DFT results

Calculations on rhombohedral La2Al2Te [R-3m] with DFT (r2SCAN) yield a volume of 29 Å³/atom.

Calculations on tetragonal LaNiGe2Sn [I4mm] with r2SCAN-L yield a volume of 21 Å³/atom.

With MACE-MPA-0 (machine-learned potential), we obtain for rhombohedral ordered In0.5Al0.5Sb0.75As0.25 [R3m] a volume of 31 Å³/atom.

With DFT (PBEsol), we obtain for Ru2PtAl3 [Cmmm] (at 4.5 GPa) a volume of 13 Å³/atom.

Calculations on monoclinic PdPt2Sn4 [Cm] with SG4 yield a volume of 20 Å³/atom.

Calculations on monoclinic K5AuI3Br [Cm] with PET-OMAD-S (machine-learned potential) yield a volume of 40 Å³/atom.

Calculations on monoclinic ordered Al1.5In0.5S3 [Cm] ((001)-plane biaxial strain: +3%) with MACE-MPA-0 (machine-learned potential) yield a volume of 27 Å³/atom.

Calculations on monoclinic Fe2Pt3Ni [C2/m] with r2SCAN+rVV10 yield a volume of 14 Å³/atom.

Calculations on trigonal In5AlN3P3 [P3m1] with DFT (LDA) yield a volume of 19 Å³/atom.

With MACE-MPA-0 (machine-learned potential), we obtain for Al2AuCu9 [P-3m1] a volume of 13 Å³/atom.

Calculations on tetragonal Y3Ru2In [P4/mmm] ((110)-plane biaxial strain: +1%) with DFT (r2SCAN) yield a volume of 22 Å³/atom.

With HSE03, we obtain for L12 Fe3Ga ((001)-plane biaxial strain: +1%) a volume of 13 Å³/atom. When unstrained Fe3Ga (Pm-3m) is measured, the volume is 12.45 Å³/atom (diffraction).